First-principles data

Hf3Sn in P6_3/mmc, No. 194; HSE03; V/N: 22 Å³/atom
Ti2V2C3 in R3m, No. 160, under biaxial strain of +1% in the (0001) plane; GFN1-xTB (tight binding); V/N: 10 Å³/atom
Fe7Mo6 in R-3m; DFT (PBEsol) (remark: doubtful); V/N: 12 Å³/atom
Ca2Ni2Cu in Immm; DFT (PBEsol); V/N: 18 Å³/atom
platinous oxide in P4_2/m, No. 84; OFR2; V/N: 12 Å³/atom; vs measured: PtO (P42/mmc): volume 12.34 Å³/atom (diffraction)
NpCuPO in P4/nmm, No. 129, [001] axis strained uniaxially by +2.4%; PET-OMat-S (machine-learned potential); V/N: 15 Å³/atom; vs measured: unstrained NpCuPO (P4/nmm): volume 14.57 Å³/atom (100 K, diffraction)
sigma-phase Ta2Al, [100] axis strained uniaxially by -0.5%; EAM (force field); V/N: 18 Å³/atom
LiNbO3-type zinc metatitanate in R3c, No. 161, [0001] axis strained uniaxially by +3.6%; DFT (PBEsol); V/N: 10 Å³/atom